Calculated properties

[LDA] Ru2Ir9Co [P4/mmm] (remark: doubtful): net magnetic moment = 0.01 μB per atom
[MGGAC] Co7Cu5 [#156]: net magnetic moment = 1.08 μB per atom
[PBEsol] Au4Mo [#12], at the lattice parameters of CrAu4: net magnetic moment = 0.00 μB per atom
[N12] CsTlRuBr6 [P4/nmm]: net magnetic moment = 0.22 μB per atom
[r2SCAN] L10 CoPt [P4/mmm], +1.12% shear strain between [100] and [001]: net magnetic moment = 1.22 μB per atom [experimental value: unstrained CoPt (P4/mmm): net moment = 1.2 μB/atom]
[PBEsol] RuSnSr2O6 [#12]: net magnetic moment = 0.20 μB per atom
[r2SCAN] iron carbide [#167], FM configuration: net magnetic moment = 1.75 μB per atom [experimental value: Fe3C (cementite, Pnma): saturation moment per atom = 1.2 μB (291 K, average per Fe atom at 18 C)]
[OFR2] MgMnRu4Ga2 [P4/mmm], P4/mmm order with 100% unlike pairs: net magnetic moment = 0.24 μB per atom
[rMS-RPBEl] Cr2NpGe2 [#139]: net magnetic moment = 0.74 μB per atom
[r2SCANh] VInCsCl6 [#149], moments aligned ↑↑↓↓: net magnetic moment = 0.00 μB per atom
[WC] KGdSe2 [#166], at the lattice parameters of GdTlSe2: net magnetic moment = 1.75 μB per atom
[r2SCAN] MnPt9Au2 [P4/mmm], +1.5% biaxial strain in the (100) plane, other dimensions held: net magnetic moment = 0.46 μB per atom
[LDA] Rh2NpGe2 [#139]: net magnetic moment = 0.80 μB per atom
[r2SCAN] Cu3Ag4Co [#156], (10-10) in-plane biaxial strain of +0.75%: net magnetic moment = 0.24 μB per atom
[HISS] Co4IrZr [#216], +1.5% strain along the [001] axis, no transverse cell relaxation: net magnetic moment = 1.50 μB per atom
[PBEsol] Pd3Co3Fe [#160]: net magnetic moment = 1.27 μB per atom
[r2SCAN] Pd5Fe3 [#123], uniaxial strain ε = -0.8% along [100]: net magnetic moment = 1.39 μB per atom
[PBEsol] ErCsSe2 [#166], at the lattice parameters of CsErS2: net magnetic moment = 0.74 μB per atom
[PBEsol] V2CsS2O [#123]: net magnetic moment = 0.00 μB per atom
[PBEsol] Bi2MnAlO6 [P4/mmm]: net magnetic moment = 0.30 μB per atom
[LDA+SOC] MgIr2CoC [P4/mmm]: net magnetic moment = 0.10 μB per atom
[MS-PBEl] MoV2TiO6 [#146] (remark: doubtful): net magnetic moment = 0.20 μB per atom
[r2SCAN] Mn2La2O5 [#55]: net magnetic moment = 0.89 μB per atom
[mBEEF] PdNiCo10Mn8 [#139]: net magnetic moment = 1.87 μB per atom